DFT results

In experiments on Ca2CuO3 (Immm), the volume is 12.56 Å³/atom (diffraction). Within DFT-r2SCAN, Ca2CuO3 (Immm) is found to have an atomic volume of 12 Å³ per atom.
In experiments on KLuW2O8 (C2/c), the volume is 12.78 Å³/atom (293 K, diffraction). Within rVV10, alpha-KLuW2O8 is found to have an atomic volume of 13 Å³ per atom.